First-principles data

| formula | symmetry | functional | result | lab value |
|---|---|---|---|---|
| γ-nickel | - | PBE0 | Ni spin moment 1.04 μB | ordered moment 0.6 μB (for Ni, reduced to saturation at 0 K) |
| α-titanium | - | r2SCAN | energy of cohesion 4.67 eV per atom | cohesive energy 468.92 kJ/mol (hcp) |
| A15 Nb3Al | Pm-3n | MS2 | Nb spin moment 0.00 μB | - |
| monoclinic Tl2Te (thallium(I) telluride) | C2/c | r2SCAN, corrected for spin-orbit coupling | calculated direct band gap 0.71 eV | - |